Formula	Symmetry	System	Method	Transverse speed of sound in a polycrystal [km/s]	Elastic Debye temperature [K]	expt.
wurtzite AlN	P63mc	-1% biaxial strain in the (0001) plane	PBEsol	6.044	918.6	unstrained AlN (P63mc): transverse speed of sound 6280 m/s (ceramic), Debye temperature 966 K (single crystal, from elastic constants, average of measured single-crystal elastic constants)